Simulation summary

Mn7N2Ni in P4/mmm, tetragonal (cell parameters taken from Mn7PdN2) was studied in HSE06 hybrid DFT (remark: doubtful), where its largest spin moment on one atom equals 3.931 μB. Ni2SiO4 in Fd-3m (+2% biaxial strain in the (001) plane) was studied in HSE06 hybrid DFT, where its largest spin moment on one atom equals 1.719 μB. Experimentally, Ni2SiO4 (Pnma) has an ordered moment of 2.08 μB (for Ni, the larger of two sites' moments, at 2 K, by neutron diffraction, on a powder). AlVNb2O8 in Cm (spins ferromagnetic) was studied in HSEsol, where its largest spin moment on one atom equals 1.815 μB. Within BEEF-vdW, Sr2RuFeO6 in C2/m (remark: doubtful: the result may owe much to the strain of another method's geometry) is found to have a largest spin moment on one atom of 3.731 μB.